Simulation summary

PBE predicts that InGaAl2O6 (Cm) (-0.5% uniaxial strain along [100]) has a computed band gap of 2.34 eV. LDA gives W2SSe3 (Pmn21) a computed band gap of 0.93 eV. HSE06 gives W2MoSi6 (C222) a computed band gap of 0.33 eV. PBE0@PBE predicts that SnGe2O6 (C2) (-1% biaxial strain in the (010) plane) has a computed band gap of 5.05 eV. LAK gives GeSb2S4 (R3m) (ε_[0001] = -1%, uniaxial) a computed band gap of 0.38 eV. rVV10 gives B4N3As (C2/m) (using the B4N3P cell parameters) a computed band gap of 0.00 eV. HSE06 gives BaAuInAs2 (P3m1) (under uniaxial strain of +3% in the [0001] direction, other dimensions fixed) a computed band gap of 0.00 eV. HSE06@PBE predicts that monoclinic GaAlO3 (C2/m) (-2% biaxial strain in the (001) plane) has a computed band gap of 5.36 eV. As measured, GaAlO3 (alloy, R-3c) has a band gap of 6.45 eV (film, XPS energy-loss onset). r2SCAN predicts that BST50 (P4/mmm) has a computed band gap of 2.10 eV. Experiment gives Ba0.5Sr0.5TiO3 (alloy, Pm-3m) an optical gap of 3.05 eV (film, spin-coated at 5500 rpm on Si(100), annealed 850 C, reflectance Tauc plot). GW (G0W0 from PBE) gives beta-silicon carbide a computed band gap of 2.23 eV. Measurements on it find a band gap of 2.39 eV (cubic, 300 K). HSE06@PBE predicts that alpha-silicon nitride has a computed band gap of 6.17 eV. In the lab, it shows an optical gap of 5.6 eV (powder, diffuse reflectance edge). PBE predicts that LiPt6Pd (P4/mmm) (ε_[001] = -2%, uniaxial) has a computed band gap of 0.00 eV. HSE06@PBE predicts that Cd3AlGaSnO8 (Cm) (under biaxial strain of -2% in the (010) plane) has a computed band gap of 2.18 eV. GFN1-xTB (tight binding) gives SnSi4Ge5 (I-4) a computed band gap of 0.43 eV. PBE gives HgBiO2 (P4mm) (at 4 GPa) a computed band gap of 0.00 eV. PBE0 gives Sc5GaN6 (P4/mmm) a computed band gap of 1.79 eV.